Calculated properties

ordered AlSb0.5As0.5 [R3m], (0001) plane strained biaxially by -1.6% / PET-OMat-S (machine-learned potential) (remark: without LO-TO splitting) / highest-frequency Γ mode without LO–TO splitting: 353 1/cm
In2B3N3As2 [R3m], at 4.5 GPa / rVV10 / mean atomic volume: 12.9 Å^3/atom
ZrPt3Si4 [Pm] / DFT (PBEsol) / mean atomic volume: 15.9 Å^3/atom
Bi2RuAlO6 [R-3] / SevenNet-l3i5 (machine-learned potential) (remark: without LO-TO splitting) / highest-frequency Γ mode without LO–TO splitting: 669 1/cm
Ba2Ta2O7 [Imma], (010) plane strained biaxially by +0.75% / r2SCAN meta-GGA / mean atomic volume: 15.0 Å^3/atom
CdHgSSe [P3m1] / PET-OMat-S (machine-learned potential) / c44: 13.05 GPa / Hill-averaged Poisson ratio: 0.356 / longitudinal wave speed cL in a polycrystal: 3.280 km s⁻¹ / S-wave velocity of the polycrystalline material: 1.551 km s⁻¹ / θD from the mean sound velocity: 170.2 K
ordered W0.5Mo0.5S2 [C2/m], at 6 gigapascals / PBE+D3(BJ) / mean atomic volume: 16.0 Å^3/atom
TiSiO4 [R-3m], at 4 gigapascals / rigid-ion Morse (force field) / mean atomic volume: 19.3 Å^3/atom
LiBaGaP2 [I-4m2], under uniaxial strain of +2% in the [001] direction, other dimensions fixed / GLLB-SC / electron band mass: 0.38 m_e
Ga4P2AsSb [P1], on the lattice of In4P2AsSb / PET-OMAD-S (machine-learned potential) (remark: without LO-TO splitting) / highest-frequency Γ mode without LO–TO splitting: 266 1/cm
PbLi2Sn [Fm-3m] / DFT (PBE) / volumetric mass density: 6.522 g/cm³ / mean nearest-neighbour distance: 3.040 Å / unit-cell edge length a: 7.021 Å / ⟨d⟩ from the Pb site to its 8 NNs: 3.040 Å
CuGaI4 [I-4], (001) plane strained biaxially by +1.5% / PET-OMAD-S (machine-learned potential) / mean atomic volume: 35.8 Å^3/atom; vs experiment: unstrained CuGaI4 (I-4): volume = 35.91 Å³/atom (diffraction)
Ni5Pd3 [I4/mmm], (001) plane strained biaxially by +1% / DFT (PBE) / lattice strain perpendicular to the (001) planes: -1.169 %
PbGeSi2O8 [C2/m] / DFT (PBEsol) / lowest zone-center optical phonon frequency (negative if imaginary): 103.4 1/cm
CaMgS2 [Fd-3m] / DFT (PBEsol) / energy per atom referenced to the R-3m atomic arrangement: 0.048 meV atom⁻¹
PdNi3Ge4 [Pm], uniaxial [010] strain of +3% / DFT (PBEsol) / computed E_gap: 0.00 eV
NiSi [Fm-3m] / DFT (PBE) (remark: doubtful: it includes the strain energy of another functional's geometry) / relative energy vs. the P213 polymorph: 414.6 meV atom⁻¹
Rb2KVF6 [Fm-3m] / DFT (PBEsol) / unit-cell edge length a: 8.847 Å / volumetric mass density: 3.597 g/cm³ / mean nearest-neighbour distance: 2.235 Å; vs experiment: a = 8.855 Å (diffraction), density = 3.59 g/cm³ (elpasolite, powder)
Cu3S2Se [P3m1], at 3 gigapascals / vdW-DF / DOS within ~0.2 eV of EF: 0.908 states/eV per atom
ordered FeGe1.5Si0.5 [Fmm2] / DFT (PBEsol) / net magnetization: 0.00 μB/atom
Cd4SSeTe2 [P3m1], (0001) plane strained biaxially by +1.5% / r2SCAN meta-GGA / mean atomic volume: 31.6 Å^3/atom
Nb4AlC3 MAX phase, uniaxial [1-100] strain of +1.5% / DFT (PBE) / DOS within ~0.4 eV of EF: 0.287 states/eV per atom
Cd3HgTe2Se2 [Pm] / PET-OMAD-S (machine-learned potential) / E_form: -0.38 eV per atom
TiSi3O8 [P3m1], +1.2% uniaxial strain along [1-100] / DFT (PBEsol) / unit-cell edge length a: 5.422 Å / lattice constant c: 8.952 Å / volumetric mass density: 1.911 g/cm³ / mean nearest-neighbour distance: 1.631 Å / minimum first-shell coordination distance d_min of Ti: 1.770 Å / d_max from Ti to its first coordination shell: 1.810 Å